DFT results

Cu2GePSb (P4mm, no. 99); PET-MAD-S 1.6 (machine-learned potential) (remark: without LO-TO splitting); highest phonon wavenumber at q = 0 (without LO–TO splitting) 241 cm^-1
seifertite (SiO2) (Pbcn); PBEsol; mean atomic volume 7.7 Å³/atom; vs measured: SiO2 (P3121): volume 12.58 Å³/atom (diffraction)
AgAl (P-6m2), +2.4% uniaxial strain along [0001], other dimensions held; PBE; average nearest-neighbor distance 2.837 angstrom; shortest Ag–neighbor distance in the first coordination shell 2.837 angstrom; maximum first-shell Ag–neighbour separation r_max 2.978 angstrom
Ag5Ti2F13 (C2/m, no. 12); HSE06; calculated Eg^dir 3.575 eV
bismuth antimonate (BiSbO4) (Cmmm, no. 65), +0.8% strain applied along the [001] axis; PBE; strain energy 0.641 meV/atom; uniaxial normal stress (compression negative) 1.714 GPa
hafnium germanate (HfGeO4) (Cmmm, no. 65); GW (G0W0 from PBEsol); calculated band gap Eg 3.59 eV
gallium monotelluride (GaTe), 2D slab, using the GaSe cell parameters; PBEsol; hole conductivity effective mass (directional harmonic mean) 0.168 m_e
Tl3NbSe4 (I-43m, no. 217); revTPSS; hole conductivity effective mass (directional harmonic mean) 0.667 m_e
ordered Sc0.25Ga0.75N (Pm-3m, no. 221), biaxially strained by +1.5% in the (110) plane; PBEsol (remark: doubtful; without LO-TO splitting); highest phonon wavenumber at q = 0 (without LO–TO splitting) 571 cm^-1
HfZr2N3 (P-3m1); PBEsol; mean atomic volume 11.6 Å³/atom
orthorhombic germanium disulphide (Fdd2, no. 43); PET-OMAD-S (machine-learned potential) (remark: doubtful: it includes the strain energy of another functional's geometry); ΔHf -0.34 eV/atom; vs measured: GeS2 (P21/c): formation enthalpy -125 kJ/mol (at 298 K, by fluorine bomb calorimetry)
BaSrZr2O6 (P4/mmm, no. 123); rigid-ion Morse (force field); mean atomic volume 14.6 Å³/atom
Si3C2 (Cm), -1.6% uniaxial strain along [010]; MEAM (force field) (remark: doubtful: it relaxed to a cell whose proportions differ from the given one's by over 8%); mean atomic volume 11.3 Å³/atom
ordered SnS0.75Se1.25 (Cm, no. 8), biaxially strained by +2% in the (100) plane; LDA; calculated Eg^dir 0.292 eV
Pb3Cd3S2Se4 (P4mm, no. 99), +1.6% biaxial strain in (110), no Poisson relaxation; PBE; strain energy 4.328 meV/atom; average in-plane stress (tensile positive) 1.677 GPa
SrPbZr2O6 (I-42m, no. 121), +3% biaxial strain in (001), no Poisson relaxation; PBEsol; calculated Eg^dir 3.207 eV
PtPdSi (P-62m, no. 189); r²SCAN+SOC; DOS within ~0.2 eV of EF 0.174 states/eV per atom
A15 Ta3Au; PBEsol; mean atomic volume 17.4 Å³/atom; vs measured: volume 17.78 Å³/atom (diffraction)
CdSnSeTe (Pmm2, no. 25); LDA (VWN); calculated band gap Eg 0.00 eV
ordered Mg0.5Cd0.5Te (R3m, no. 160), biaxially strained by -3% in the (0001) plane; PBEsol; mean atomic volume 32.6 Å³/atom
cubic perovskite BaNbO3 (Pm-3m), -3% biaxial strain in the (001) plane; PBEsol; mean atomic volume 13.0 Å³/atom; vs measured: unstrained BaNbO3 (Pm-3m): volume 13.18 Å³/atom (diffraction)
InGaAl2O6 (Cm), -3% uniaxial strain along [100]; PBE+D3; average electron effective mass 0.27 m_e
tetragonal germanium(IV) oxide; PBEsol; a 4.426 angstrom; c-axis lattice parameter 2.887 angstrom; D_calc 6.144 g/cc; average nearest-neighbor distance 1.885 angstrom; vs measured: a = 4.4, c = 2.9 Å (tetragonal), density 6.28 g/cm³ (tetragonal, single crystal)
Ta5V3N8 (Fmm2, no. 42), shear strain of +3.38% between the [001] and [100] directions; MACE-MPA-0 (machine-learned potential); strain energy 2.959 meV/atom; shear stress τ 2.776 GPa
ordered MoSe1.5Te0.5 (P-3m1, no. 164), P-3m1 site ordering, fraction of unlike pairs = 24%; PBE+D3(BJ); D_calc 7.445 g/cc; average nearest-neighbor distance 2.560 angstrom; a 3.327 angstrom; c-axis lattice parameter 25.89 angstrom
perovskite potassium trifluoromagnesate, +3% strain applied along the [110] axis; PBEsol; static dielectric constant κ 7.1; vs measured: unstrained KMgF3 (Pm-3m): static permittivity 5.39 (single crystal, infrared reflectivity at room temperature)
thallium monochloride (TlCl) (Fm-3m, no. 225); PBE; arithmetic mean of the Voigt and Reuss shear moduli 7.03 GPa; isotropic Young's modulus in the Voigt–Reuss–Hill (VRH) scheme 18.74 GPa; elastic stiffness c11 37.91 GPa; elastic stiffness c12 9.18 GPa; elastic stiffness c44 4.16 GPa; vs measured: TlCl (Pm-3m): shear modulus 9.2 GPa, Young's modulus 25 GPa
wurtzite germanium carbide, initially wurtzite; r²SCAN; incompressibility 190 GPa
4H-carborundum, biaxially strained by +1.5% in the (0001) plane; GFN1-xTB (tight binding); strain energy 7.588 meV/atom; average in-plane stress (tensile positive) 7.005 GPa
ordered W0.25Mo0.75S2 (Cm, no. 8), +1% strain applied along the [001] axis; PBE+D3(BJ); maximum first-shell S–neighbour separation r_max 2.416 angstrom; mean transverse strain ε_trans -0.215 %
Zr3TiN4 (Pm-3m); PBEsol; a 4.487 angstrom; D_calc 6.939 g/cc; average nearest-neighbor distance 2.244 angstrom
rutile titanium(IV) oxide, biaxially strained by -1.5% in the (100) plane; rigid-ion Morse (force field); strain energy 6.266 meV/atom; average in-plane stress (tensile positive) -6.468 GPa